At the hybrid DFT (HSE06) level, CdZn3S2Se2 (Amm2) shows a calculated band-gap energy of 2.27 eV.

At the DFT (PBEsol) level, Y2MnCo2 (No. 71) shows a calculated band-gap energy of 0.00 eV.

According to DFT (PBEsol), TiAgGa (No. 129) has a calculated band-gap energy of 0.00 eV.

According to DFT (LDA), LaIrRh (No. 74) has a calculated band-gap energy of 0.00 eV.

According to rVV10, Hf2ZrS2Se4 (No. 12) (-2% biaxial strain in the (001) plane) has a calculated band-gap energy of 0.33 eV.

At the DFT (r2SCAN) level, RuIr2 (No. 63) (on the lattice of RuCu2) shows a calculated band-gap energy of 0.00 eV.

At the r2SCAN+D3(BJ)-ATM level, Y3Ir2Zn (No. 123) (on the lattice of Y3Ir2Au) shows a calculated band-gap energy of 0.00 eV.

According to HISS, ZrW2Mo2C5 (No. 156) has a calculated band-gap energy of 0.00 eV.

According to DFT (r2SCAN), Al7NAs6 (No. 160) has a calculated band-gap energy of 0.50 eV.

At the hybrid DFT (HSE06) level, Ta2RuV2N5 (No. 156) shows a calculated band-gap energy of 0.00 eV.

At the HSE12s level, Cd2HgSeTe2 (No. 8) shows a calculated band-gap energy of 0.92 eV.

At the LDA (VWN) level, Ag3Co (No. 139) (remark: not the ground state) shows a calculated band-gap energy of 0.00 eV.

At the r2SCAN+SOC level, Ta7Pt (No. 139) shows a calculated band-gap energy of 0.00 eV.

According to hybrid DFT (HSE06), KSnH (No. 11) has a calculated band-gap energy of 0.85 eV.

According to hybrid DFT (HSE06), ordered W0.4Mo0.6N (No. 187) has a calculated band-gap energy of 0.00 eV.

At the HISS+SOC level, Ta3Cr5 (P4/mmm) shows a calculated band-gap energy of 0.00 eV.

At the hybrid DFT (HSE06) level, Ag2InGaTe4 (No. 82) (at 8 GPa) shows a calculated band-gap energy of 1.54 eV. Experiment gives AgGa0.5In0.5Te2 (alloy, I-42d) a band gap of 1.14 eV (film, optical absorption).

According to HISS+SOC, TeS2 (P41212) has a calculated band-gap energy of 2.01 eV.

At the hybrid DFT (HSE06) level, Sc2Ti4C3 (No. 12) (on the lattice of Zr4Sc2C3) shows a calculated band-gap energy of 0.00 eV.

According to hybrid DFT (HSE06), MgIn2O4 (No. 63) has a calculated band-gap energy of 2.97 eV.

According to HSE06+D3(BJ), GaSnSe3 (No. 162) has a calculated band-gap energy of 0.56 eV.

According to DFT (LDA), PtCd5 (No. 187) has a calculated band-gap energy of 0.00 eV.

At the WC level, TiZrBi (I4/mmm) shows a calculated band-gap energy of 0.00 eV.

According to DFT (PBEsol), Pb2Sn2SeTe3 (No. 160) (+1% biaxial strain in the (0001) plane) (remark: doubtful: the gap is so narrow that the bands may be crossed or inverted) has a calculated band-gap energy of 0.11 eV.